Ca2MnO4, (010)-oriented film, about 14 Å thick (on the ordered crystal's own axes), with Mg for the outermost Ca | HSEsol | computed band gap E_g: 2.5 eV
Fe2AlB2 (Cmmm) | r2SCAN meta-GGA | computed band gap E_g: 0.0 eV [observed: band gap = 0 eV (metallic, no gap)]
YAuIn (P-62m), (10-10) face, 13.2 Å film | GGA-PBEsol | computed band gap E_g: 0.0 eV
beta-RbCrCl3, (100) face, 6.0 Å film | HISS (remark: not the ground state) | computed band gap E_g: 4.4 eV
K2Pd3Te4 (Fmmm), (001) face, 20.2 Å film | HSEsol | computed band gap E_g: 0.9 eV
SnTiNb2S8 (Cm) | HSE06+D3(BJ) | computed band gap E_g: 0.0 eV
Mg2Pd3Sn (C2/m) | rev-vdW-DF2 | computed band gap E_g: 0.0 eV
BaCaLa (P4/nmm), (100) surface, 3.9 Å film | GGA-PBEsol | computed band gap E_g: 0.0 eV